Simulation summary

A (001)-oriented surface of CoRuSi$_2$ (P2$_1$, #4) (13.7 Å thin film) was studied in DFT (PBEsol), where its surface energy γ equals 2.11 J m⁻².

Within DFT (PBE), a (100)-oriented surface of Ti$_5$HfN$_6$ (C2/m, #12) (6.5 Å thin film) is found to have a density of states N(E) averaged over approximately E$_F$ ± 0.2 eV of 0.380 states/eV per atom.

Within GLLB-SC, BN (P-6m2) is found to have a calculated min. direct gap of 7.539 eV. Experimentally, BN (hexagonal (h-BN), P63/mmc) has a smallest direct gap of 6.45 eV (film, doped, 300 K, photocurrent excitation spectroscopy).

A thin (010)-oriented layer of NiSi$_2$P$_3$ (thickness ≈ 11 Å, indices referred to the ordered cell) was studied in DFT (r2SCAN), where its density of states N(E) averaged over approximately E$_F$ ± 0.2 eV equals 0.398 states/eV per atom.

Within SCAN, a Cl substitutional on S (site 3 of 3) in LaKSiS$_4$ (P2$_1$/m, #11) (12.5% Cl-doped) is found to have a calculated widest band gap in the vicinity of the Fermi level of 1.144 eV and a calculated HOMO-LUMO energy gap ΔE$_{HL}$ of 0.829 eV.

A (100)-oriented surface of BeLiP (P4/nmm, #129) (5.4 Å thin film) was studied in HSE06@PBE, where its calculated bandgap energy equals 1.48 eV.

RuCoSi$_4$ (P4/mmm, #123) was studied in MACE-MPA-0 (machine-learned potential), where its volume per atom equals 13.9 A^3/atom.

A (111)-oriented surface of trinickel silicide (Ni$_3$Si) (Pm$\bar{3}$m, #221) (6.0 Å thin film) was studied in DFT (PBEsol), where its density of states N(E) averaged over approximately E$_F$ ± 0.2 eV equals 1.012 states/eV per atom.

A 2D form of Sb$_4$AsTe$_4$Br was studied in DFT (PBE), where its calculated widest band gap in the vicinity of the Fermi level equals 0.686 eV and its calculated HOMO-LUMO energy gap ΔE$_{HL}$ equals 0.686 eV.

Within PBE+D3(BJ), a (001)-oriented surface of griceite (lithium fluoride) (16.0 Å thin film) is found to have a CBM depth below vacuum of 0.80 eV. In the lab, LiF (Fm-3m) shows an electron affinity of 1 eV (nanostructure, 15 nm nanocrystalline film on Si(001), not epitaxial, (e).

Within DFT (PBE), a (0001)-oriented surface of GaRu$_3$ (P6$_3$/mmc, #194) (8.6 Å thin film) is found to have a WF of 4.69 eV.

Within r²SCAN+rVV10, Al$_2$B$_3$N$_4$P (Imm2, #44) is found to have a calculated widest band gap in the vicinity of the Fermi level of 1.291 eV and a calculated HOMO-LUMO energy gap ΔE$_{HL}$ of 1.291 eV.